When unstrained MgSiO3 (P21/c) is measured, the volume is 10.61 Å³/atom (diffraction). We ran SevenNet-l3i5 (machine-learned potential) on clinoenstatite (magnesium metasilicate) [P2<sub>1</sub>/c] (ε<sub>biax</sub> = -1.6% in the (010) plane) and found that its average volume per atom is 10.6 Å3/atom.